Simulation summary

Q: What does DFT (LDA) give for Tl2Zn3N2Te (P6/mmm)?
A: The DOS near EF (about ±0.2 eV) is 0.103 states/eV per atom.

Task: estimate the DFT-PBE result for Cu1 In1 O2 (P4mm).
Answer: DOS near EF (about ±0.2 eV) 0.384 states/eV per atom and average Fermi velocity 4.773 10⁵ m/s

Q: What does DFT (r2SCAN) give for Ti2SiN (R-3m) (+2.25% biaxial strain in the (11-20) plane, other dimensions held)?
A: The DOS near EF (about ±0.2 eV) is 0.668 states/eV per atom, the average Fermi velocity is 4.000 10⁵ m/s, the elastic strain energy is 15.54 meV atom⁻¹ and the average in-plane stress (tensile positive) is 8.536 GPa.

In experiments on O3 Sr1 Zr1 (Pnma), the volume is 13.79 Å³/atom (diffraction).
Task: estimate the DFT-PBEsol result for O3 Sr1 Zr1 (Imma).
Answer: volume per atom 14 Å³/atom

Task: estimate the DFT (r2SCAN) result for Bi1 Cd1 S1 Sb1 (P4/nmm) (at 3 GPa).
Answer: DOS near EF (about ±0.2 eV) 0.131 states/eV per atom

Task: estimate the DFT-PBEsol result for O2 Ti1 (P42/nmc) (on the lattice of HfO2).
Answer: lowest optical phonon frequency at Γ (imaginary shown as negative) -124.0 cm-1

Q: What does DFT-PBEsol give for ordered ScAl0.5Ga0.5O3 (Cm) (remark: doubtful)?
A: The hole conductivity effective mass (directional harmonic mean) is 2.149 m_e.

Task: estimate the GFN1-xTB (tight binding) result for ordered Si0.125Ge0.875 (Amm2) (remark: doubtful: so small a gap may close between the k-points).
Answer: calculated band gap 0.1 eV